Ga<sub>3</sub>Cu<sub>12</sub>Ge (No. 42) ((100) biaxial strain, ε = -0.5%) was studied in r²SCAN, where its mean atomic volume equals 12 Å³/atom. Within rVV10, C<sub>12</sub>H<sub>8</sub>O<sub>2</sub>S (No. 15) (under 1 GPa pressure) is found to have a mean atomic volume of 10 Å³/atom. In the lab, C12H8O2S (C2/c) at ambient pressure shows a volume of 10.61 Å³/atom (173 K, diffraction). Sr<sub>3</sub>AsClBr<sub>2</sub> (No. 123) was studied in PBEsol, where its mean atomic volume equals 33 Å³/atom. SnInO4 (I-4m2) (-2.4% biaxial strain in the (110) plane) was studied in PBEsol, where its mean atomic volume equals 14 Å³/atom. Li<sub>8</sub>Pt (No. 139) was studied in PBEsol, where its mean atomic volume equals 17 Å³/atom. ZrHf<sub>4</sub>S<sub>8</sub>Te<sub>2</sub> (No. 12) (under 0.5 GPa pressure) was studied in r²SCAN+D3(BJ), where its mean atomic volume equals 24 Å³/atom. AlGaSe<sub>3</sub> (No. 36) (-1% strain applied along the [001] axis) was studied in rev-vdW-DF2, where its mean atomic volume equals 23 Å³/atom. ZrV2N (Cmmm) (at 10 GPa) was studied in r²SCAN, where its mean atomic volume equals 13 Å³/atom. Within r²SCAN+D3(BJ), RuPbO<sub>3</sub> (No. 11) (under 8 GPa pressure) is found to have a mean atomic volume of 12 Å³/atom. Au<sub>4</sub>Pd (No. 71) was studied in PBEsol, where its mean atomic volume equals 16 Å³/atom. alpha-NaSbS<sub>2</sub> (relaxed from C2/c) was studied in r²SCAN, where its mean atomic volume equals 24 Å³/atom. When NaSbS2 (P-1) is measured, the volume is 23.95 Å³/atom (diffraction). Within PBEsol, scheelite VScO<sub>4</sub> is found to have a mean atomic volume of 10 Å³/atom. In experiments on VScO4 (I41/amd), the volume is 11.79 Å³/atom (296 K, diffraction).